| formula | symmetry | system | lab value | theory | result |
|---|---|---|---|---|---|
| Sr3MnV2O9 | P1 | - | - | PBE+U | maximum local spin moment 3.020 μ_B |
| Fe2Hg3Sn2 | Pnma | - | - | GGA-PBE | maximum local spin moment 2.600 μ_B |
| tetragonal CaMnAsBi | No. 139 | biaxially strained by +4.5% in the (001) plane, cell otherwise fixed | - | r²SCAN | maximum local spin moment 4.025 μ_B |
| wolframite WNiO4 | - | +1.5% isotropic strain within the (001) plane | unstrained WNiO4 (P2/c): ordered moment 2.25 μB (single crystal, for Ni, single-crystal neutron diffraction) | r²SCAN | maximum local spin moment 1.676 μ_B; strain energy E_s 4.036 meV/atom; average of the two in-plane principal stresses (tension taken as positive) 4.246 GPa |
| monoclinic Mn3LiF7 | No. 15 | - | - | r²SCAN | maximum local spin moment 4.610 μ_B |
| NiPS3 | C2/m | -0.5% biaxial strain in the (001) plane | unstrained NiPS3 (C2/m): ordered moment 1.05 μB (for Ni, by neutron diffraction) | SCAN | maximum local spin moment 1.369 μ_B |
| inverse trirutile Mn2TeO6 | No. 136 | - | - | r²SCAN | maximum local spin moment 3.810 μ_B |
| monoclinic Fe3Ca4C5 | No. 12 | - | - | GGA-PBE | maximum local spin moment 1.820 μ_B |